Computed values

Within PET-OMat-S (machine-learned potential), RuNi3Si4 in Pm is found to have a lowest zone-centre optic mode frequency (negative when imaginary) of 137.9 cm^-1. Within PBE, PdPt4 in R-3m ((0001) plane strained biaxially by +0.8%) is found to have a strain along the (0001) plane normal of -0.887 %. HfCo2Si2 in I4/mmm was studied in PBE, where its formation energy equals -0.76 eV per atom. TiGe3O8 in C2/m (-1% biaxial strain in the (010) plane) was studied in PET-OMAD-S+D3(BJ) (machine-learned potential), where its volume equals 9.4 A^3/atom. In2GaSb2As in P3m1 was studied in LDA, where its density equals 5.772 g/cc, its mean NN distance equals 2.651 Å, its lattice parameter a equals 4.369 Å, its length of lattice vector c equals 10.75 Å and its average distance from the Sb site to its 4 nearest neighbors equals 2.726 Å. Within r2SCAN, ordered Zr0.75Ti0.25C in Pm-3m is found to have a density of 6.166 g/cc, a mean NN distance of 2.317 Å, a lattice parameter a of 4.634 Å and an average distance from the Ti site to its 6 nearest neighbors of 2.317 Å. Within rev-vdW-DF2, WNbTe4 in P-6m2 (+1% [1-100] uniaxial strain, lateral dimensions fixed) is found to have a near-Fermi-level density of states (DOS, window half-width ≈ 0.2 eV) of 0.577 states/eV per atom, a strain energy of 0.778 meV/atom and a uniaxial stress σ (positive in tension) of 1.117 GPa. Within PBEsol, PbGe3 in R3m is found to have a density of 6.518 g/cc, a mean NN distance of 2.534 Å, a lattice parameter a of 4.228 Å, a length of lattice vector c of 20.99 Å and an average distance from the Pb site to its 4 nearest neighbors of 2.678 Å. Within PBE, RuTaN2 in P-3m1 is found to have a volume of 10.4 A^3/atom. Bi5Sb3 in R3m (+1.6% [11-20] uniaxial strain, lateral dimensions fixed) was studied in r2SCAN, where its mean NN distance equals 3.015 Å, its d_min(Sb–first shell) equals 3.006 Å and its longest Sb bond length in the first coordination shell equals 3.018 Å. Sr2N in R-3m (in the Ca2N lattice) was studied in LAK, where its near-Fermi-level density of states (DOS, window half-width ≈ 0.2 eV) equals 0.322 states/eV per atom and its ⟨vF⟩ equals 4.578 10⁵ m/s. In5GaAs6 in Cm was studied in HSEsol, where its computed E_gap equals 0.17 eV. FeBi2ScO6 in R3 (pressure: 20 GPa) was studied in PBEsol, where its lattice parameter a equals 5.451 Å, its length of lattice vector c equals 12.52 Å, its density equals 9.508 g/cc, its mean NN distance equals 1.960 Å and its average distance from the Sc site to its 6 nearest neighbors equals 2.016 Å. Within PET-OMAD-S+D3(BJ) (machine-learned potential), ordered In0.5Ga0.5Se in P-6m2 is found to have a volume of 25.2 A^3/atom. ZnGeTe2 in P4/mmm (in the ZnCdTe2 lattice) was studied in SCAN, where its near-Fermi-level density of states (DOS, window half-width ≈ 0.2 eV) equals 0.239 states/eV per atom and its ⟨vF⟩ equals 5.702 10⁵ m/s. tetragonal LaOCl in P4/nmm was studied in LAK, where its volume equals 20.2 A^3/atom. Experiment gives it a volume of 19.46 Å³/atom (diffraction). Ga5SbP6 in P3m1 was studied in PBEsol, where its formation energy equals -0.22 eV per atom. Ni3Pd in Cmmm (under uniaxial strain of +1% in the [001] direction) was studied in MEAM (force field), where its volume equals 12.2 A^3/atom. double perovskite Pb2MgTeO6 in Fm-3m ((001) plane strained biaxially by -0.75%) was studied in PET-OMAD-S (machine-learned potential), where its strain energy equals 1.091 meV/atom and its mean in-plane normal stress in the tension-positive convention equals -1.835 GPa. Within PBEsol, Ge2SiN4 in Cc ((100) plane strained biaxially by +1.5%) is found to have a longest Ge bond length in the first coordination shell of 1.880 Å and a strain along the (100) plane normal of -1.102 %. fluorite-type PtGa2 in Fm-3m was studied in rSCAN, where its volume equals 17.4 A^3/atom. In the lab, it shows a volume of 17.21 Å³/atom (diffraction). cubic perovskite TaKO3 (initial space group P4/mbm) was studied in r2SCAN+rVV10 (remark: doubtful: it includes the strain energy of another functional's geometry), where its total energy with respect to the Pnma structure equals -307.9 meV/atom. Within WC, a 2D sheet of ordered Sn0.5Ge0.5S0.5Se0.5 (uniaxial Δa/a0 = +2% at fixed transverse dimensions, with a the shortest lattice vector) is found to have an electron affinity of 3.78 eV. Within PBE, ordered In0.6Ga0.4P in I-4m2 (under uniaxial strain of -2.4% in the [100] direction) is found to have an electron band mass of 0.06 mₑ.